Simulation summary

According to r2SCAN, triclinic SrAg2BiF8 (No. 2) (remark: has imaginary modes; without LO-TO splitting) has a top zone-centre optical mode of 399 cm⁻¹.
At the r2SCAN+U level, MnTe2O5 (P42/nbc) (remark: without LO-TO splitting) shows a top zone-centre optical mode of 769 cm⁻¹.
According to r2SCAN+rVV10, trigonal WSeS (No. 164) (remark: without LO-TO splitting) has a top zone-centre optical mode of 431 cm⁻¹. Experimentally, WSeS (Janus 2H-type monolayer, P3m1) has a highest zone-centre phonon of 423 cm⁻¹ (monolayer, 10 K, Raman).
At the r2SCAN+rVV10 level, orthorhombic BaCaMnTe3 (No. 63) (remark: without LO-TO splitting) shows a top zone-centre optical mode of 220 cm⁻¹.